{"compound": "WMo3S4Se4", "space_group": "P3m1, No. 156", "system": "+1% isotropic strain within the (0001) plane", "method": "r2SCAN+D3(BJ)", "computed E_gap [eV]": 0.43}
{"compound": "InGaS3", "space_group": "R32, No. 155", "system": "+1.6% isotropic strain within the (0001) plane", "method": "DFT-PBEsol", "computed E_gap [eV]": 0.24, "observed": "unstrained InGaS3 (P61): band gap = 2.73 eV (imaging spectroscopic ellipsometry)"}
{"compound": "InGaN2", "space_group": "P3m1, No. 156", "system": "-4.5% [1-100] uniaxial strain, lateral dimensions fixed", "method": "DFT-PBEsol", "computed E_gap [eV]": 0.16, "observed": "In0.5Ga0.5N (alloy, wurtzite, P63mc): band gap = 1.75 eV (film, 295 K, optical absorption)"}
{"compound": "BiTe (bismuth monotelluride)", "space_group": "R-3m, No. 166", "system": "+2.25% isotropic strain within the (0001) plane", "method": "DFT-PBE", "computed E_gap [eV]": 0.00}
{"compound": "NiAs2 (nickel diarsenide)", "space_group": "Pnnm, No. 58", "system": "fixed CuAs2 cell", "method": "DFT (r2SCAN)", "computed E_gap [eV]": 0.00, "observed": "unstrained NiAs2 (β, rammelsbergite, marcasite type, Pnnm): band gap = 0.05 eV (ceramic, approximate thermal gap from 400-500 K data, sintered sample, resistivity versus temperature)"}
{"compound": "ZrGeSi4N8", "space_group": "Pm, No. 6", "method": "GFN1-xTB (tight binding)", "computed E_gap [eV]": 1.77}
{"compound": "HfZrO4 (hafnium zirconate)", "space_group": "P-4m2, No. 115", "system": "[001], [110] shear strain component = +3.6%", "method": "GW (G0W0@PBE)", "computed E_gap [eV]": 5.92}
{"compound": "SiGeN2F2", "space_group": "Cmmm, No. 65", "system": "under 6 GPa pressure", "method": "PBE+D3(BJ)", "computed E_gap [eV]": 1.39}
{"compound": "Mo2CrN3", "space_group": "Cmc2_1, No. 36", "system": "+2.4% isotropic strain within the (001) plane", "method": "DFT-PBEsol", "computed E_gap [eV]": 0.00}
{"compound": "In3PSb2", "space_group": "Imm2, No. 44", "method": "MS2", "remark": "doubtful: so small a gap may close between the k-points", "computed E_gap [eV]": 0.03}
{"compound": "TaVF", "space_group": "Cm, No. 8", "system": "+1% isotropic strain within the (001) plane", "method": "RPBE", "computed E_gap [eV]": 0.00}
{"compound": "HgZnS2", "space_group": "Cm, No. 8", "system": "-0.75% isotropic strain within the (010) plane", "method": "PBEsol+D3(BJ)", "computed E_gap [eV]": 0.78}
{"compound": "willemite-II trisilicon tetranitride", "system": "-2.4% isotropic strain within the (111) plane", "method": "PBE0@PBE", "computed E_gap [eV]": 6.17, "observed": "unstrained Si3N4 (amorphous): band gap = 5.0 eV (approximate value)"}
{"compound": "nevskite (BiSe)", "space_group": "P-3m1", "system": "-2.4% biaxial strain in the (0001) plane, other dimensions held", "method": "PW91", "computed E_gap [eV]": 0.00}
{"compound": "Ge2SiN4", "space_group": "I-42d, No. 122", "system": "-2.4% isotropic strain within the (001) plane", "method": "HSE06@PBE", "computed E_gap [eV]": 4.26}
{"compound": "TiSiO4", "space_group": "C2", "system": "+4.5% uniaxial strain along [001]", "method": "revPBE", "computed E_gap [eV]": 3.48}